Computed values

formula & symmetry & case & method & remark & result & observed \\
\hline
ZnTi2N & P63/mmc, no. 194 & - & PET-OMat-S (machine-learned potential) & - & average volume per atom 13 Å^3/atom & - \\
alpha-quartz GeO2 & P3121 & - & DFT-r2SCAN & - & arithmetic mean of the Voigt and Reuss shear moduli 26.09 GPa; E_Hill 65.32 GPa; elastic stiffness c11 64.09 GPa; elastic stiffness c12 25.86 GPa; elastic stiffness c13 28.75 GPa & C11 68.1 GPa (single crystal, Brillouin scattering), C12 25.1 GPa (single crystal, Brillouin scattering), C13 32 GPa (single crystal, Brillouin scattering); GeO2 (amorphous, vitreous): shear modulus 18.9 GPa (77 K), Young's modulus 45 GPa (77 K) \\
AlO & Imm2 & - & DFT-PBEsol & - & orientationally averaged effective hole mass (harmonic average) 1.387 m_0 & - \\
Y3Ni3Zn2N2 & R-3m & - & DFT-HSE06 & doubtful: it includes the strain energy of another functional's geometry & ΔH_f -0.4 eV per atom & - \\
AuSbO2 & P63/mmc, no. 194 & - & DFT-PBEsol & - & average volume per atom 17 Å^3/atom & - \\
VPSe & Immm, no. 71 & - & PET-OMat-S (machine-learned potential) & without LO-TO splitting & highest Γ-point phonon frequency 402 cm^-1 & - \\
Ni3Ta & P63/mmc, no. 194 & - & SevenNet-0 (machine-learned potential) & - & arithmetic mean of the Voigt and Reuss shear moduli 37.11 GPa; E_Hill 105.7 GPa; elastic stiffness c11 300.0 GPa; elastic stiffness c12 219.8 GPa; elastic stiffness c13 185.9 GPa; elastic stiffness c33 289.9 GPa & - \\
NbVGe2 & P-6m2, no. 187 & pressurized to 5 GPa & DFT-PBEsol & - & unit-cell edge length a 3.772 Å; c 5.294 Å; density 7.358 g/cm3; average nearest-neighbor distance ⟨d_NN⟩ 2.527 Å; ⟨d⟩ from the V site to its 6 NNs 2.512 Å & - \\
Sr4PSbICl & P-1, no. 2 & P-1-ordered & DFT-PBEsol & - & average volume per atom 35 Å^3/atom & - \\
Ti2WSi3C6 & P3m1 & - & PET-OMat-S (machine-learned potential) & - & B_0 187 GPa & - \\
RuCaO3 & P63/mmc, no. 194 & - & SevenNet-l3i5 (machine-learned potential) & - & average volume per atom 12 Å^3/atom & RuCaO3 (Pnma): volume 11.29 Å³/atom (diffraction) \\
TlHBr2 & I4/mcm & +3% shear strain between [110] and [001] & DFT-PBEsol & - & average electron effective mass 0.27 m_0 & - \\
Sn2MgCl6 & C2/m, no. 12 & - & DFT-r2SCAN & - & average electron effective mass 0.63 m_0 & - \\
Sn & R-3m & - & GFN1-xTB (tight binding) & - & average volume per atom 20 Å^3/atom & Sn (I41/amd): volume 27.06 Å³/atom (298 K, diffraction) \\
Hf4CN & Cmmm, no. 65 & - & DFT-r2SCAN & - & ΔH_f -1.1 eV per atom & - \\
SnGaYSi & P4/mmm, no. 123 & (110) biaxial strain, ε = +1% & r2SCAN+D3(BJ)-ATM & - & average volume per atom 21 Å^3/atom & - \\
AlPdSr & P-62m, no. 189 & - & DFT-PBEsol & - & wavenumber of the lowest-lying optical phonon at the Brillouin zone centre (negative if imaginary) 60.26 cm^-1 & - \\
FeV11 & Immm, no. 71 & - & DFT-r2SCAN & - & density 6.617 g/cm3; average nearest-neighbor distance ⟨d_NN⟩ 2.524 Å; unit-cell edge length a 4.202 Å; b 5.921 Å; c 12.43 Å; ⟨d⟩ from the Fe site to its 8 NNs 2.523 Å & - \\
Pb3Rb2Te5 & C2/m, no. 12 & - & N12 & doubtful: it includes the strain energy of another functional's geometry & ΔH_f -0.4 eV per atom & - \\
MgInSb & R3m, no. 160 & - & DFT-r2SCAN & - & average volume per atom 28 Å^3/atom & - \\
Heusler InFeCo2 & - & - & r2SCAN+SOC & - & calculated band gap 0.0 eV & - \\
ordered Sn0.2Si0.8 & I-4m2, no. 119 & (001) biaxial strain, ε = -1% & DFT-r2SCAN & - & average volume per atom 22 Å^3/atom & - \\
Cu2Pd4YSi & R-3m, no. 166 & (0001) biaxial strain, ε = -1.5% & DFT-r2SCAN & - & average volume per atom 15 Å^3/atom & - \\
L10 PdMn & P4/mmm, no. 123 & - & DFT-PBEsol & - & electronic density of states near the Fermi level (within about 0.4 eV) 0.519 states/eV per atom; largest local spin magnetic moment μ_spin 3.657 μB & PdMn (CuAuI type, P4/mmm): ordered moment 4.4 μB (for Mn, 298 K, neutron diffraction) \\